{"compound": "BAs", "space_group": "P63/mmc", "system": "sheet, 4 layers", "method": "r²SCAN", "computed band gap [eV]": 0.1, "experiment": "bulk BAs (cubic (zinc blende), F-43m): band gap 1.82 eV (single crystal, 300 K, UV-visible absorption)"}
{"compound": "cubic SrF2", "space_group": "Fm-3m", "system": "(311)-oriented surface, 10.4 Å thick film", "method": "GGA-PBEsol", "computed band gap [eV]": 5.5}
{"compound": "MgBe2PN", "space_group": "C2/m", "method": "GGA-PBE", "computed band gap [eV]": 0.2}
{"compound": "ordered Na0.5Li0.5GaTe2", "space_group": "I-4", "method": "HSE06@PBE", "computed band gap [eV]": 2.4}
{"compound": "FeB-type LaSi", "space_group": "Pnma", "system": "(010) surface, 4.0 Å film", "method": "GGA-PBEsol", "computed band gap [eV]": 0.2, "experiment": "bulk LaSi (Pnma): band gap 0 eV (metallic, no gap)"}
{"compound": "SiGe5P6", "system": "ultrathin sheet", "method": "HSE06@PBE", "computed band gap [eV]": 2.3}
{"compound": "TiGeSi", "space_group": "Imm2", "method": "vdW-DF-C09", "computed band gap [eV]": 0.0}
{"compound": "Ca2TiRuO6", "space_group": "P4/mmm", "method": "LDA", "computed band gap [eV]": 0.0}
{"compound": "Hg3Mg3Se4S2", "space_group": "Cm", "method": "r²SCAN", "computed band gap [eV]": 0.8}
{"compound": "rhombohedral In2O3", "system": "(0001)-oriented surface, 14.5 Å thick film", "method": "GGA-PBEsol", "computed band gap [eV]": 1.2, "experiment": "bulk In2O3 (corundum type, R-3c): band gap 3.0 eV (approximate)"}
{"compound": "β-SbO2", "space_group": "C2/c", "method": "HSE06", "computed band gap [eV]": 3.5, "experiment": "SbO2 (Pna21): band gap 3.26 eV (powder, UV-vis absorption at room temperature)"}
{"compound": "LiSr3IrO6", "space_group": "R-3c", "method": "SCAN", "computed band gap [eV]": 0.0}
{"compound": "antifluorite K2O", "system": "(110)-oriented surface, 6.7 Å thick film", "method": "HSE06", "computed band gap [eV]": 1.9}
{"compound": "ordered Al2.5Ga0.5N2P", "space_group": "P31m", "method": "LDA", "computed band gap [eV]": 1.0}
{"compound": "ordered In0.5Ga0.5As0.5P0.5", "space_group": "I2_12_12_1", "method": "PBEsol+D3", "computed band gap [eV]": 0.5}
{"compound": "VPtNi", "space_group": "Imm2", "method": "GGA-PBE", "computed band gap [eV]": 0.0}
{"compound": "ZnSiN2", "space_group": "R3m", "system": "(11-20) surface, 4.6 Å film", "method": "GLLB-SC", "computed band gap [eV]": 2.7}
{"compound": "GeSb2STe3", "system": "ultrathin sheet", "method": "HSE06", "computed band gap [eV]": 0.5}
{"compound": "Zn8S4Se3Te", "space_group": "Pm", "method": "GGA-PBE", "computed band gap [eV]": 0.7}
{"compound": "α-LiAlO2", "system": "(11-20)-oriented surface, 7.1 Å thick film", "method": "GGA-PBEsol", "computed band gap [eV]": 3.3}
{"compound": "HfTi2TaNb2N6", "space_group": "Pmm2", "method": "r²SCAN", "computed band gap [eV]": 0.0}
{"compound": "ZnPTe3", "space_group": "C2/m", "system": "ultrathin sheet, layer count 1", "method": "GLLB-SC", "computed band gap [eV]": 1.2}
{"compound": "ordered Mg0.25Zn0.75S", "space_group": "Pmn2_1", "system": "(100)-oriented surface, 5.7 Å thick film", "method": "GGA-PBEsol", "computed band gap [eV]": 2.9, "experiment": "Mg0.25Zn0.75S (alloy, P63mc): band gap 3.95 eV (film, 300 K, optical transmission)"}
{"compound": "MgCdS2", "space_group": "P3m1", "method": "HSE06@PBE", "computed band gap [eV]": 2.8}